Simulation summary

GdZr2Ni2RuSb3 in P3m1, #156 (temperature: 300) was studied in Boltzmann equation in r²SCAN, where its mean phonon Γ/ω at 300 K (r2SCAN BTE) equals 0.64 % and its coherence fraction κC/(κP + κC) at 300 K from r2SCAN BTE calculations equals 2.01 %. Within r2SCAN, LiBe2AlGe4S8Cl8 in Cc, #9 is found to have a volume per atom of 25.3 Å^3/atom. Within r²SCAN, for the best-conducting or the mean polarisation, KSnS2 in R-3m, #166 is found to have a photon energy at which the interband ε2 reaches 1 for the best-conducting or the mean polarization of 2.33 eV and a lowest plasmon energy (best-conducting or mean polarization) of 1.17 eV. Within PBEsol, an upper bound, Rb4La2BiSbF16 in P1 is found to have a ferroelectric double-well depth of 3.0 meV atom⁻¹ and a ferroelectric switching barrier of 11.6 meV atom⁻¹. Mg2Zn2GeSi2As6S in P1, #1 was studied in r²SCANh, where its calculated band gap Eg equals 2.25 eV. Within the Bethe-Salpeter equation (on r²SCAN's bands, from G0W0's gap), with any spin-orbit correction, KMg2ScS4 in P-3m1, #164 (gap: G0W0) is found to have a first bright exciton energy with spin-orbit correction of 3.96 eV. Within r2SCAN, TaSb2 in C2/m, #12 is found to have a bulk modulus B of 109 GPa. In the lab, it shows a bulk modulus of 131.2 GPa (monoclinic, third-order Birch-Murnaghan fit, high-pressure synchrotron XRD). Within HSE06, Hg2CdTe2S in Cmc21 is found to have a calculated direct gap Eg^dir of 0.66 eV. The (001) surface of Hf2Zr2Os2PdPtSb4 in C2 was studied in r2SCAN (remark: may be polar), where its specific surface energy equals 1.70 J/m2. Within r2SCAN, Y5Si3N9 in Cmce, #64 is found to have a formation energy per atom of -1.63 eV/atom. Li2ScAg11B4 in P-3m1, #164 was studied in PBEsol, where its bulk modulus B equals 96 GPa. Ba2PdO3 in Immm was studied in r2SCAN, where its total magnetic moment per atom equals 0.00 Bohr magnetons per atom. ZnMn3Al8O16 in P-4m2 (temperature: 300) was studied in Boltzmann equation in r²SCAN+U, where its average phonon linewidth-to-frequency ratio at 300 K from the Boltzmann transport equation with r2SCAN+U equals 1.04 % and its κC/(κP + κC) at T = 300 K (r2SCAN+U phonon BTE) equals 4.02 %. ZrV in Pm-3m, #221 was studied in r2SCAN, where its theoretical density equals 6.04 g/cm^3, its signed distance to the hull of all other phases (positive above) equals -94 meV atom⁻¹, its crystal binding energy relative to isolated atoms equals 5.28 eV/atom and its density of states at the Fermi level equals 0.48 per eV per atom. Within PBEsol, Hf3BeB5(10-10) surface in P-62m, #189 is found to have a specific surface energy of 3.79 J/m2. ScSnTe(110) surface in P4/nmm, #129 was studied in r2SCAN, where its work function equals 4.30 eV. LaBr3 in R-3 (no spin) was studied in r2SCAN, where its volume per atom equals 43.4 Å^3/atom. When LaBr3 (P63/m) is measured, the volume is 30.98 Å³/atom (diffraction). Within r2SCAN, Nb in Im-3m is found to have a total magnetic moment per atom of 0.00 Bohr magnetons per atom. 2H delafossite CuCrO2 (temperature: 300, grain: 1000) was studied in Boltzmann equation in r²SCAN+U, where its average phonon linewidth-to-frequency ratio at 300 K from the Boltzmann transport equation with r2SCAN+U equals 0.82 % and its κC/(κP + κC) at T = 300 K (r2SCAN+U phonon BTE) equals 0.33 %. Sn2OIF in P21/c was studied in r²SCAN with the gap of HSE06, with independent particles, where its extinction coefficient κ of the film at a wavelength of 248 nm equals 1.58 and its film refractive index at 248 nm equals 2.58. HfSiO4 in I4_1/amd, #141 (temperature: 300, grain: 20) was studied in Boltzmann equation in PET-MAD, on a structure that the potential relaxed and DFT didn't, where its mean phonon thermal conductivity κph at 300 K from the Peierls-Boltzmann equation with a learned interatomic potential equals 21.56 W/(m K), its largest principal value of the lattice thermal conductivity tensor at 300 K (machine learning interatomic potential, phonon BTE) equals 27.02 W/(m K), its smallest eigenvalue of κ_lat (ML potential, phonon BTE, T = 300 K) equals 18.84 W/(m K), its max/min LTC anisotropy at 300 K (MLIP-BTE) equals 1.43, its orientation-averaged phonon thermal conductivity at 300 K excluding phonon-isotope scattering (BTE with MLIP force constants) equals 21.73 W/(m K) and its mean ratio of phonon linewidth to phonon frequency at 300 K from the Boltzmann equation with MLIP force constants equals 0.90 %. In the lab, it shows a thermal conductivity of 11 W/(m K) (polycrystal, 295 K). Within r2SCAN, Cs2HgCdF6(211) surface in Fm-3m, #225 is found to have a specific surface energy of 0.47 J/m2. Within HSE06, AlP in Iba2, #45 is found to have a calculated band gap Eg of 2.73 eV. When AlP (zincblende, F-43m) is measured, the band gap is 2.45 eV (298 K, indirect). The (121) surface of Be2SnGeP4 in I-4 was studied in r2SCAN, where its specific surface energy equals 1.11 J/m2.